Ga2Al4P3Sb3 (Pm) by PBE+D3(BJ) => calculated band gap 0.38 eV
(100)-oriented anatase HfO₂ surface (I4₁/amd, No. 141), 7.9 Å slab by DFT (PBE) => calculated band gap 4.38 eV; vs experiment: bulk HfO2 (phase not stated): band gap 5.68 eV
orthorhombic ordered Ge₀.₂₅Si₀.₇₅ (Imm2, No. 44) by HSE06@PBE => calculated band gap 0.89 eV
(110)-oriented tetragonal Al₂CuNi surface (P4/mmm, No. 123), 6.1 Å slab by DFT (r2SCAN) => calculated band gap 0.00 eV
orthorhombic Mg₃CaH₈ (Immm, No. 71) by DFT (PBEsol) => calculated band gap 2.49 eV
rhombohedral AlBi₂ScO₆ (R3, No. 146) by DFT-LDA => calculated band gap 2.91 eV
Ta2O5 (Cmmm), (010) surface, 19.5 Å film by HSE06@PBE => calculated band gap 2.79 eV; vs experiment: bulk Ta2O5 (phase not stated): band gap 4.0 eV
zinc-blende HgSe (F-43m), (110) surface, 8.8 Å film by hybrid DFT (HSE06) => calculated band gap 1.28 eV; vs experiment: bulk HgSe (F-43m): band gap 0.0 eV (zero-gap material)
tetragonal SnTiBa₂O₆ (P4/mmm, No. 123) by DFT-LDA => calculated band gap 1.79 eV
rhombohedral BiSbSe₂Te (R3m, No. 160), sheet, 1L by hybrid DFT (HSE06) => calculated band gap 1.37 eV; vs experiment: bulk BiSbSe2Te (alloy, R-3m): band gap 0.26 eV (5 K, onset of infrared transmittance)
(110)-oriented tetragonal ordered Ge₀.₅Si₀.₅O₂ surface (I4₁md, No. 109), 4.3 Å slab by HSE06@PBE => calculated band gap 4.99 eV
(112̄0)-oriented trigonal SnSi₂ surface (P3m1, No. 156), 6.2 Å layer with hydrogen surface passivation by HSE06@PBE => calculated band gap 2.06 eV
(112̄0)-oriented rhombohedral Pb₂CGe surface (R3m, No. 160), 6.6 Å slab by DFT-LDA => calculated band gap 0.00 eV
Hf2Ta3 (C2/m), (110) surface, 8.8 Å film by MS2 => calculated band gap 0.00 eV
CuAu-I-type GaSb₀.₅As₀.₅ by r2SCAN+D4 => calculated band gap 0.32 eV; vs experiment: GaSb0.5As0.5 (alloy, F-43m): band gap 0.81 eV
Al, (10-10) film, about 7 Å thick, with silver in place of the outermost aluminum by MS2 => calculated band gap 0.00 eV
orthorhombic Cd₂MgS₃ (Pmn2₁, No. 31) by HSE06@PBE => calculated band gap 2.45 eV
Al4Ga2Se5S, sheet by PBE0@PBE => calculated band gap 3.55 eV
VTaO4 (I-4m2) by DFT (PBEsol) => calculated band gap 0.00 eV
Al2B3N5 (Imm2) by HSE06@PBE => calculated band gap 4.45 eV
In2O3 (Pbcn), (010) surface, 8.4 Å film by DFT (PBE) => calculated band gap 0.36 eV; vs experiment: bulk In2O3 (cubic, Ia-3): band gap 2.8 eV
(112̄0)-oriented hexagonal Co₂PBr surface (P6̄m2, No. 187), 4.8 Å slab by DFT-LDA => calculated band gap 0.00 eV
(110)-oriented orthorhombic GaLiNa₂As₂ surface (Cmce, No. 64), 9.2 Å slab by HSE06@PBE => calculated band gap 1.30 eV
CsCl, (001) film, about 14 Å thick, with Rb for the outermost Cs by hybrid DFT (HSE06) => calculated band gap 5.88 eV